Compound & Space group & Case & Method & Result & measured \\
\hline
B1 HgTe & - & - & LDA & volume 26.5 A^3/atom & HgTe (F-43m): volume 33.70 Å³/atom (diffraction) \\
CoPdPt & #156 & - & LDA & magnetic moment per atom 0.85 μB/atom & - \\
MgCuO2 & Pmc2_1, no. 26 & - & PET-OMat-S (machine-learned potential) & lowest ω$_{opt}$(Γ) (< 0 if imaginary) 105.6 cm-1 & - \\
PtNiSi$_2$ & #26 & biaxial ε$_∥$ = +1.6%, (010) plane & CHGNet 0.3.0 (machine-learned potential) & volume 14.0 A^3/atom & - \\